First-principles data

We ran r2SCAN meta-GGA on zincblende AlN (remark: without LO-TO splitting) and found that its highest Γ-point phonon frequency is 663 cm⁻¹. As measured, AlN (F-43m) has a highest zone-centre phonon of 646 cm⁻¹ (film, infrared spectroscopic ellipsometry).
When hexagonal ZnSe ((0001) plane strained biaxially by +2%) is calculated with DFT (PBE), the lattice constant a is 4.131 angstrom, the length of lattice vector c is 6.580 angstrom, the density is 4.930 g/cm³, the average nearest-neighbour interatomic distance is 2.493 angstrom, the shortest center-to-vertex distance in the Zn coordination polyhedron is 2.493 angstrom and the first-shell Zn bond distance (max.) is 2.515 angstrom. When unstrained ZnSe (wurtzite, P63mc) is measured, a = 4.01, c = 6.54 Å and the density is 5.26 g/cm³ (300 K).
When Rh2Pt [R32] is calculated with MACE-MPA-0 (machine-learned potential), the lowest optical-branch frequency at the BZ center (negative for an imaginary mode) is 80.22 cm⁻¹.
When Cd3ZnSe4 [Pm] is calculated with PBEsol+D3(BJ), the hole eff. mass (directional harmonic avg.) is 0.178 m_0.
We ran HSEsol on HfTiO4 [P-4m2] and found that its calculated band gap is 3.85 eV. Measurements on HfTiO4 (orthorhombic, Pbcn) find an optical gap of 3.42 eV (film, as deposited, indirect allowed transition, XPS Hf:Ti 0.48:0.52, optical absorption).
When BaHfH6 [R-3m] (at p = 3 GPa) is calculated with DFT (PBE), the D(E) averaged from about 0.2 eV below to about 0.2 eV above E_F is 0.078 states/eV per atom.
We ran optB88-vdW on NbW [R-3m] and found that its D(E) averaged from about 0.2 eV below to about 0.2 eV above E_F is 1.184 states/eV per atom and its avg. Fermi velocity v_F is 4.872 10⁵ m/s.
We ran DFT (PBE) on chalcopyrite CuGaS2 [I-42d] (started as Cc) and found that its density is 4.271 g/cm³, its average nearest-neighbour interatomic distance is 2.316 angstrom, its lattice constant a is 5.373 angstrom, its length of lattice vector c is 10.63 angstrom and its closest interatomic contact involving copper is 2.314 angstrom. Measurements on it find a density of 4.35 g/cm³ (gallite, calculated from X-ray cell) and a = 5.36, c = 10.49 Å (tetragonal).
We ran DFT (PBEsol) on Ba3NP [Pm-3m] and found that its bulk modulus is 43 GPa.
When zinc-blende CdTe [F-43m] (+4.5% shear strain between [110] and [001]) is calculated with GW (G₀W₀@PBE), the calculated lowest direct bandgap is 1.306 eV. When unstrained CdTe (zincblende, F-43m) is measured, the band gap is 1.56 eV (300 K).
We ran DFT (PBE) on SrHfO2F2 [R3m] and found that its electron effective mass is 1.78 m_0.
When rock-salt YS [Fm-3m] is calculated with DFT (PBEsol), the volume per atom is 20.3 Å^3/atom. Measurements on YS (Fm-3m) find a volume of 20.65 Å³/atom (diffraction).
When Ga5AlAs5Sb [P3m1] is calculated with DFT (PBEsol), the E_form is -0.27 eV atom⁻¹.
When CuPt-ordered Ga2PAs is calculated with HSE06 hybrid DFT, the calculated band gap is 1.91 eV. As measured, Ga2PAs (alloy, F-43m) has a band gap of 2.0 eV (300 K).
We ran DFT (PBE) on Zr2Nb2MoC5 [R-3m] and found that its lattice constant a is 3.221 angstrom, its length of lattice vector c is 39.21 angstrom, its density is 7.411 g/cm³, its average nearest-neighbour interatomic distance is 2.259 angstrom, its shortest center-to-vertex distance in the C coordination polyhedron is 2.222 angstrom and its first-shell C bond distance (max.) is 2.340 angstrom.
When Y2ScInN4 [R3m] is calculated with PET-OMat-S (machine-learned potential), the lowest optical-branch frequency at the BZ center (negative for an imaginary mode) is 85.68 cm⁻¹.